First-principles data

Compound	Space group	System	Theory	Remark	Result	experiment
MgSn$_2$O$_3$	Cmc2$_1$, #36	sheet, 2 layers	PBE+D3(BJ)	-	conduction band minimum below the vacuum level 3.72 eV	-
ordered TaW$_{0.5}$Mo$_{1.5}$	Amm2, #38	(010) slab, 9.2 Å film	PET-MAD-S 1.6 (machine-learned potential)	-	specific surface energy 2.89 J/m2	-
Ge5Si2C	P3m1	(11-20) surface, 3.8 Å film	GGA-PBE	doubtful: it includes the strain energy of another functional's geometry	specific surface energy 0.64 J/m2	-
CaAlSi	-	(11-20) film, about 10 Å thick (on the ordered crystal's own axes), with Sr for the outermost Ca	GGA-PBEsol	-	nearest-neighbor distance averaged over all atoms 2.676 Å; separation of the outermost nuclei along the surface normal 9.040 Å; nearest-neighbour distance from a substitution site to the rest of the slab 3.133 Å	-
c-boron nitride	-	(110) slab, 10.3 Å film	HSE06@PBE	-	VBM depth below vacuum 7.56 eV	-
tantalum monoarsenide	I4$_1$md, #109	-	GGA-PBEsol	-	a-axis length 3.432 Å; c lattice constant 11.60 Å; mass density 12.44 g/cc; nearest-neighbor distance averaged over all atoms 2.596 Å; shortest interatomic contact 2.596 Å	a = 3.431, c = 11.625 Å
YB6	Pm-3m	(111) surface, 7.0 Å film	r²SCAN	doubtful	DOS near E$_F$ (about ±0.2 eV) 0.078 states/eV per atom	-
Sb4Se3Te3	Pm	neutral Se-on-Sb antisite (next to 4 Se and 2 Te), 40-atom cell, from the pure elements	PBE+D3(BJ)	-	ΔE$_f$ 1.08 eV	-
beta-trisilicon tetranitride	-	(0001) slab, 4.4 Å film	PW91	-	conduction band minimum below the vacuum level 4.66 eV	Si3N4 (amorphous): electron affinity 2.1 eV
ZnGaPS	R3m, #160	selenium atom occupying a sulfur lattice site (Se$_{S}$), 1 in 7	LDA+SOC	-	calculated widest gap in the density of states around E$_F$ 1.574 eV; calculated ε(lowest unoccupied) − ε(highest occupied) 1.574 eV	-
TiGaO3	R3c	-	LDA	-	magnetic moment per atom 0.19 μB/atom	-
BeTiB	P$\bar{6}$m2, #187	neutral antisite titanium on the beryllium sublattice (Ti$_{Be}$), 24-atom cell	GGA-PBE	-	mean radial displacement of the defect's first coordination shell (positive outward) 0.100 Å; largest host-atom relaxation distance 0.227 Å	-